## wolframite-type MgO4W (P2/c)
GGA-PBE results
highest zone-center phonon frequency with LO-TO splitting: 885 cm-1

## gamma-Ge3N4
GGA-PBEsol results
formation energy per atom: -0.12 eV per atom
expt.: Ge3N4 (phase not stated): formation enthalpy = -68.2 kJ/mol (298 K)

## intermetallic ScNi (Pm-3m)
PBE0 results
mean atomic volume: 15.6 Å3/atom
expt.: volume = 15.94 Å³/atom (diffraction)

## orthorhombic FeO3Y
revPBE+D3 results
remark: in its own antiferromagnetic order
total magnetic moment per atom: 0.00 μ_B/atom

## geikielite (MgO3Ti) (R-3)
LAK results
mean atomic volume: 10.3 Å3/atom
expt.: volume = 10.26 Å³/atom (diffraction)

## CsCl-type HfRh
MS2 results
lattice constant a: 3.229 Å
expt.: a = 3.227 Å (diffraction)

## intermetallic SmRh2 (Fd-3m)
revPBE results
mean atomic volume: 18.7 Å3/atom
expt.: volume = 17.61 Å³/atom (diffraction)

## alpha-NbO2
r²SCAN results
mean atomic volume: 11.7 Å3/atom
expt.: volume = 11.68 Å³/atom (diffraction)

## SnNb2O6 (tin niobium oxide) (C2/c), structure relaxed at the r²SCAN level
mTASK results
calculated direct gap Eg^dir: 2.52 eV

## cadmium thiogallate (CdGa2S4), structure relaxed at the r²SCAN level
QSGW results
calculated E_gap: 4.23 eV
expt.: band gap = 3.58 eV (300 K)

## alpha-Hg3K2S8Sn2
LDA results
lattice constant a: 19.232 Å
length of lattice vector b: 9.711 Å
lattice constant c: 8.218 Å
expt.: a = 19.563, b = 9.853, c = 8.467 Å (single crystal, single-crystal X-ray diffraction, on the paper's own axes)

## Ag2WO4 (Pnn2)
GGA-PBE results
remark: without LO-TO splitting
ω_max(Γ): 856 cm-1
expt.: Ag2WO4 (Fd-3m): highest zone-centre phonon = 912 cm⁻¹ (powder, micro-Raman)